Simulation summary

At the HSE06 level, CaMg2S3 in C2/c shows a theoretical band-gap energy of 4.17 eV.

At the AM05 level, tetragonal La₂NiPtGa₄Al₈ in I4/mmm shows a theoretical band-gap energy of 0.00 eV.

At the HSE06 level, rhombohedral Ta₂NbMo₃ in R3̄m (at the lattice parameters of Hf₂NbMo₃) shows a theoretical band-gap energy of 0.00 eV.

According to LDA, orthorhombic C₁₈Br₆ in Fdd2 has a theoretical band-gap energy of 1.40 eV.

According to SCAN+rVV10, tetragonal yttrium vanadate in I4₁/amd (biaxially strained by +1% in the (100) plane) has a theoretical band-gap energy of 3.35 eV. As measured, unstrained YVO4 (I41/amd) has an optical gap of 4.0 eV (absorption edge, approximate).

According to r2SCAN+rVV10, orthorhombic manganese tetraboride in Pnnm (uniaxial ε_[100] = +2.25%, ε⊥ = 0) has a theoretical band-gap energy of 0.00 eV.

At the LAK level, hexagonal Ni₃Sn in P6₃/mmc (P = 4 GPa) shows a theoretical band-gap energy of 0.00 eV. Experimentally, Ni3Sn (P63/mmc) at ambient pressure has a band gap of 0 eV (a metal, no gap).

At the PBEsol+DMFT level, tetragonal Ta₃MnFe₂ in P4/mmm shows a theoretical band-gap energy of 0.00 eV.

At the HSE06+D3(BJ) level, orthorhombic C₄H₆I₂N₂Zn in Cmcm (P = 4 GPa) shows a theoretical band-gap energy of 4.54 eV.

According to M06-HF, monoclinic C₆H₆N₂O₄S in Cc (P = 1.5 GPa) has a theoretical band-gap energy of 9.30 eV.

At the r2SCAN level, orthorhombic Pt₃NiZn in Cmcm (spin-paired calculation) shows a theoretical band-gap energy of 0.00 eV.

At the vdW-DF-C09 level, rhombohedral Pt₂Se₃ in R3̄m shows a theoretical band-gap energy of 0.00 eV.